Simulation summary

According to r2SCAN+rVV10, C₁₈H₁₈CoN₄O₆ in P1̄ has a formation energy relative to the convex hull of 161 meV/atom, a cohesive energy (E_coh) of 5.06 eV/atom and a ρ of 1.69 g/cc.

According to r2SCAN+rVV10, C₃H₆ClNO in P2₁/c has a cell volume per atom of 9.8 Å3/atom. As measured, C3H6ClNO (P21/c) has a volume of 10.09 Å³/atom (173 K, diffraction).

According to r2SCAN+U shifted to the HSE06 gap, CaFe₂Ti₂(PO₄)₆ in R3 has a static refractive index n(0) of 2.58, an ε∞ of 6.63, a real refractive index (589 nm) of 1.39, an optical birefringence (λ → ∞) of 0.082, a Δn(589 nm) of 0.163 and a direct-transition absorption onset at α = 1 × 10⁴ cm⁻¹ of 1.08 eV.

At the r2SCAN level, intermetallic La₈Mg in I4/mmm shows a cell volume per atom of 35.5 Å3/atom.

According to HSE06, Ra₂CoMoO₆ (radium cobalt molybdenum oxide) in Fm3̄m has a max abs(m) in Co atomic spheres of 2.68 μ_B.

According to r2SCAN+U, SrCa₂CoF₈ (strontium calcium cobalt fluoride) in P2/m has a magnetization M of 0.00 μ_B/atom.

At the r2SCAN shifted to the HSE06 gap level, RaNpO3 in Imma shows a static refractive index n(0) of 2.02, an ε∞ of 4.08, a real refractive index (589 nm) of 2.06, an optical birefringence (λ → ∞) of 0.012, a Δn(589 nm) of 0.013 and an Abbe number (νd) of 34.

According to r2SCAN, intermetallic BaSr₃Mg in C2/m has a nearest-neighbour bond length d(Sr–Mg) of 3.61 angstrom and a distance between nearest barium atoms of 4.28 angstrom.